Calculated properties

## Nb6WPt [I4/mmm], neutral platinum-on-tungsten antisite defect (Pt_{W}), 32 atoms/cell
r²SCAN results
average outward relaxation of the first-neighbor shell around the defect: 0.029 angstrom
maximum host-atom displacement: 0.038 angstrom

## RuB [P-6m2]
HSE06 results
remark: doubtful: it includes the strain energy of another functional's geometry
enthalpy of formation: -0.5 eV per atom

## ilmenite-type ZnSnO3(10-11), t_film = 17.5 Å
r2SCAN+D3(BJ)-ATM results
VBM depth below vacuum: 7.0 eV

## La3Cu2Zn7 [C2/m], (100) surface, 13.2 Å film
r2SCAN+SOC results
remark: doubtful: it includes the strain energy of another functional's geometry
surface energy γ: 1.0 J/m²

## MgPt2Ni [P4/mmm], neutral interstitial oxygen (O_{i}), 32 atoms/cell
r²SCAN results
maximum host-atom displacement: 0.157 angstrom

## YRh4Ga2Al [R-3m], neutral rhodium vacancy (V_{Rh}) (14-fold site), 32 atoms/cell
r2SCAN+SOC results
electronic density of states near the Fermi level (within about 0.4 eV): 0.332 states/eV per atom

## Fe3Al2Si3 [P-1], manganese incorporated on the aluminum sublattice (Mn_{Al}) (13-fold site), 1 of 8 replaced
LDA results
cell spin magnetic moment: 4.008 Bohr magnetons
maximum atom-resolved spin moment: 3.260 Bohr magnetons

## In5GaTeSe5 [Cm], 2D form, 1L
HSE06+D3 results
remark: doubtful
VBM depth below vacuum: 6.2 eV

## La2Y2O [P4/mmm], gadolinium incorporated on the yttrium sublattice (Gd_{Y}) (14-fold site), 1 of 12 replaced
SevenNet-l3i5 (machine-learned potential) results
substitution energy: 0.0 eV

## Mo2V2S7Se [P3m1], neutral sulfur vacancy (Vac_{S}) (site 6 of 7), 36-atom cell, μi = μi(pure element)
rVV10 results
formation energy: 3.1 eV

## PbAl2ZrO6 [R3], neutral zirconium-on-lead antisite defect (Zr_{Pb}), 70-atom cell, μi = μi(pure element)
r²SCAN results
formation energy: -1.4 eV

## In4AlN5 [Cm], (010) surface, 6.9 Å film
LDA results
remark: doubtful: it includes the strain energy of another functional's geometry
surface energy γ: 1.7 J/m²

## Y6NiBr10 [P-1]
r2SCAN+rVV10 results
mean atomic volume: 30 Å³ per atom

## In3BP4 [Pmm2]
GGA-PBEsol results
hole effective mass mh* harmonically averaged over directions: 0.142 m0
G_VRH: 39.28 GPa
polycrystalline Young's modulus (Hill): 100.8 GPa
highest zone-center phonon frequency of the computed cell: 648.6 cm^-1
ν (Hill average): 0.283
vL (polycrystal): 5.266 km/s

## Mg2Zr2Ti [I4/mmm]
r²SCAN results
unit-cell parameter a: 3.044 angstrom
c: 23.46 angstrom

## PdGeS [Pca21], arsenic incorporated on the germanium sublattice (As_{Ge}), 1 of 8 replaced
LDA results
remark: doubtful: it includes the strain energy of another functional's geometry
substitution energy: 0.4 eV

## L12 TaRh3, yttrium incorporated on the tantalum sublattice (Y_{Ta}), 1 of 8 replaced
GGA-PBEsol results
unit-cell parameter a: 3.862 angstrom
avg. dopant–NN distance (12 neighbors): 2.802 angstrom
relative change in volume per atom: 1.288 %

## KAlS2 [C2/c]
MN12-SX results
calculated energy band gap: 4.0 eV

## RhSn2 [Fm-3m], antimony incorporated on the tin sublattice (Sb_{Sn}), 1 of 16 replaced
r²SCAN results
unit-cell parameter a: 6.349 angstrom
avg. dopant–NN distance (4 neighbors): 2.734 angstrom
relative change in volume per atom: 0.147 %

## Pb2HgS2I2(010) [C2/m], t_film = 6.6 Å
r2SCAN+SOC results
remark: doubtful: it includes the strain energy of another functional's geometry
surface energy γ: 0.3 J/m²

## V4MoIr5(101) [P4/mmm], t_film = 8.1 Å
HSE06 results
remark: doubtful: it includes the strain energy of another functional's geometry
surface energy γ: 3.0 J/m²

## CuInSn [P42/mmc]
vdW-DF-cx results
remark: doubtful: it includes the strain energy of another functional's geometry
enthalpy of formation: 0.0 eV per atom

## NbRhAl2 [P4/mmm], (110) surface, 10.4 Å film
OFR2 results
remark: doubtful: it includes the strain energy of another functional's geometry
surface energy γ: 2.0 J/m²

## ZnCdHgS3 [Cc]
HSE06 results
calculated energy band gap: 1.8 eV

## SrPd2ZnAl(100) [I-4m2], t_film = 6.3 Å
r²SCAN results
electronic density of states near the Fermi level (within about 0.2 eV): 0.498 states/eV per atom

## Ba2Mg2Ga [C2/c]
r2SCAN+D3(BJ) results
remark: doubtful: it includes the strain energy of another functional's geometry
enthalpy of formation: -0.2 eV per atom

## Nb2V4MoMn [Cmmm]
SevenNet-0 (machine-learned potential) results
bulk modulus K: 198 GPa

## wurtzite HgSe [P63mc]
r²SCAN results
elastic stiffness coefficient c44: 11.24 GPa
ν (Hill average): 0.377
vL (polycrystal): 2.938 km/s
speed of sound (shear waves, polycrystal): 1.304 km/s
θD from elastic constants: 141.4 K
experiment: HgSe (F-43m): Poisson's ratio = 0.361 (isotropic average of measured elastic constants), Debye temperature = 151 K

## MgCu2SiS2Te2 [Fmm2]
GGA-PBEsol results
mean atomic volume: 22 Å³ per atom

## rock salt MgO, yttrium incorporated on the magnesium sublattice (Y_{Mg}), 1 of 27 replaced
HSE06 results
calculated widest gap in the density of states around EF: 6.050 eV
calculated E_gap (HOMO-LUMO): 0.000 eV
experiment: undoped MgO (Fm-3m): band gap = 7.6 eV

## RuNiGaAl [Pmmm], neutral nickel-on-aluminum antisite defect (Ni_{Al}), 32 atoms/cell
r²SCAN results
average outward relaxation of the first-neighbor shell around the defect: 0.000 angstrom
maximum host-atom displacement: 0.047 angstrom

## Zr2InN(001) [Cmcm], t_film = 6.9 Å
r²SCAN results
electronic density of states near the Fermi level (within about 0.2 eV): 0.648 states/eV per atom